Compound & Symmetry & System & Theory & Result & observed \\
\hline
LiBrF6 & R-3, #148 & - & GGA-PBEsol & theoretical density 2.752 g/cm³; average nearest-neighbor distance ⟨d_NN⟩ 1.919 Å; lattice parameter a 8.753 Å; c-axis length 5.480 Å; mean distance between the lithium site and the 12 closest atoms 2.783 Å & - \\
GeCO4 & F-43m, #216 & - & GGA-PBE & theoretical density 2.690 g/cm³; average nearest-neighbor distance ⟨d_NN⟩ 1.436 Å; lattice parameter a 7.160 Å; mean distance between the carbon site and the 4 closest atoms 1.379 Å & - \\
Na2CoGeO4 & Pmn2_1, #31 & (100) in-plane biaxial strain of +2% & GGA-PBEsol & volume per atom 13.6 Å^3/atom & unstrained Na2CoGeO4 (Pc): volume = 13.38 Å³/atom (diffraction) \\
β′-ZnAg & Pm-3m & - & MACE-MPA-0 (machine-learned potential) & isotropic shear modulus μ (Hill approximation) 19.88 GPa; Hill-averaged Young's modulus 55.44 GPa; elastic constant C11 92.99 GPa; elastic constant C12 84.50 GPa; elastic constant C44 47.83 GPa; isotropic Poisson ratio (VRH) 0.394 & C11 = 101.9 GPa (ultrasonic pulse-echo data of Matsuo 1980), C44 = 54.8 GPa (ultrasonic pulse-echo data of Matsuo 1980) \\
Sr2TiRuO6 & I4/m, #87 & (001) in-plane biaxial strain of -1.2% & SevenNet-0 (machine-learned potential) & volume per atom 12.2 Å^3/atom & - \\
GaAlN2 & Pmc21 & - & GGA-PBE & calculated band-gap energy 2.85 eV & - \\
TaSbV2O10 & P4, #75 & - & GGA-PBE & volume per atom 13.3 Å^3/atom & - \\
ordered Hf0.5Zr0.5O2 & Pc, #7 & - & PW91 & volume per atom 11.5 Å^3/atom & - \\
TiSiC2 & P63mc & - & PET-OMat-S (machine-learned potential) & volume per atom 11.9 Å^3/atom & - \\
TaInSe2 & P-6m2 & on the lattice of TaInS2 & GGA-PBE & average nearest-neighbor distance ⟨d_NN⟩ 2.614 Å; mean distance between the selenium site and the 3 closest atoms 2.557 Å & - \\
OsSe2 & Pa-3, #205 & - & PET-OMAD-S (machine-learned potential) & lowest zone-center optical phonon frequency (negative if imaginary) 111.6 cm⁻¹ & - \\
TaReMoP3 & Amm2 & - & optB88-vdW & N(E) within ~0.2 eV of E_F 0.441 states/eV per atom & - \\
ordered Hf0.25Ti0.75Si & Pm, #6 & - & GGA-PBEsol & volume per atom 15.1 Å^3/atom & - \\
ordered Ge0.7Si0.3 & R3m, #160 & (11-20) plane strained biaxially by +1%, remaining dimensions unchanged & SevenNet-l3i5 (machine-learned potential) & strain energy 2.246 meV per atom; mean in-plane stress σ_∥ (positive = tensile) 1.549 GPa & - \\
RuCoSi4 & R-3m, #166 & - & GGA-PBEsol & N(E) within ~0.2 eV of E_F 0.358 states/eV per atom & - \\
ordered In0.5Ga0.5S & P6_3mc, #186 & (0001) plane strained biaxially by +3%, remaining dimensions unchanged & PBE+D3(BJ) & harmonic mean of the directional hole effective masses 0.265 m₀; strain energy 13.48 meV per atom; mean in-plane stress σ_∥ (positive = tensile) 2.955 GPa & - \\
2H-SnS2 & - & - & GW (G0W0@PBE) & calculated direct band gap 2.589 eV & smallest direct gap = 2.88 eV (CdI2 type, single crystal, forbidden direct transitions, optical absorption) \\
Na2Zn2O3 & P4_32_12, #96 & (100) in-plane biaxial strain of -1% & PET-OMat-S+D3(BJ) (machine-learned potential) & volume per atom 12.8 Å^3/atom & unstrained Na2Zn2O3 (P21/c): volume = 12.91 Å³/atom (diffraction) \\
K3ZnH5 & I4/mcm, #140 & (100) in-plane biaxial strain of -0.75% & PET-OMat-S (machine-learned potential) & strain energy 0.211 meV per atom; mean in-plane stress σ_∥ (positive = tensile) -0.258 GPa & - \\
Hf2Ta3WC6 & Cm, #8 & - & GGA-PBE & mean distance between the tungsten site and the 6 closest atoms 2.246 Å & - \\
monoclinic NaOH & - & (001) in-plane biaxial strain of +1% & HSE06 & calculated direct band gap 4.813 eV & - \\
SrO & P4/nmm, #129 & - & r²SCAN & calculated band-gap energy 3.86 eV & SrO (Fm-3m): band gap = 5.8 eV \\
B4 MgO & - & (10-10) in-plane biaxial strain of -2% & HSE06@PBE & calculated band-gap energy 5.02 eV & unstrained MgO (Fm-3m): band gap = 7.7 eV (approximate) \\
α-NiS & - & uniaxial [1-100] strain of +1.5%, laterally clamped & GGA-PBE & N(E) within ~0.2 eV of E_F 0.677 states/eV per atom; mean Fermi velocity ⟨v_F⟩ 3.275 10⁵ m/s; strain energy 1.400 meV per atom; axial stress under uniaxial loading (tensile positive) 2.475 GPa & - \\